* ErNbC₂ (space group R3̄m, no. 166): MACE-MPA-0 (machine-learned potential) volume 13.1 Å³ per atom
* RuPd₂Ni₃Si₃ (space group Amm2, no. 38), under biaxial strain of +1.5% in the (001) plane: SevenNet-l3i5 (machine-learned potential) volume 12.7 Å³ per atom
* Fe₄Co (space group I4/mmm, no. 139): PET-OMat-S (machine-learned potential) volume 11.5 Å³ per atom
* rocksalt strontium sulfide: LAK volume 28.0 Å³ per atom [lab value: volume = 27.27 Å³/atom (diffraction)]
* Zn2SeTe (space group R3m), -1% uniaxial strain along [0001]: GGA-PBEsol volume 25.0 Å³ per atom
* Ge3N4 (space group P31c): GGA-PBEsol volume 12.4 Å³ per atom
* GeSi₂O₆ (space group C2, no. 5), under biaxial strain of -0.5% in the (001) plane: GGA-PBEsol volume 13.0 Å³ per atom
* CoPd (space group P4/mmm): GGA-PBEsol volume 12.8 Å³ per atom
* ordered VSi₀.₅Ge₀.₅ (space group Pmmm, no. 47): PET-OMat-S (machine-learned potential) volume 13.7 Å³ per atom
* MnCo2 (space group P-3m1), at 2.5 GPa: r²SCAN volume 10.0 Å³ per atom
* mercurous sulfate (space group P2/c, no. 13), under biaxial strain of -1% in the (001) plane: rev-vdW-DF2 volume 16.9 Å³ per atom [lab value: unstrained Hg2SO4 (P2/c): volume = 16.61 Å³/atom (diffraction)]
* Sc₂In₂AlGaN₆ (space group Pm, no. 6), under biaxial strain of -0.5% in the (010) plane: GGA-PBE volume 11.2 Å³ per atom